First-principles data

Q: What does DFT (PBEsol) give for SrNi2Ag3 (P6/mmm) ((0001)-plane biaxial strain: +1%)?
A: The volume per atom is 18.2 Å3/atom.

Q: What does rVV10 give for ScGe2GaTe5 (P3m1) ((0001)-plane biaxial strain: +1%)?
A: The volume per atom is 29.7 Å3/atom.

Q: What does SevenNet-0 (machine-learned potential) give for YNbO4 (P-4m2) (at p = 5 GPa)?
A: The volume per atom is 11.3 Å3/atom.
As measured, YNbO4 (C2/c) at ambient pressure has a volume of 12.36 Å³/atom (diffraction).

Q: What does WC give for Mg4PI5 (P-62m)?
A: The volume per atom is 34.3 Å3/atom.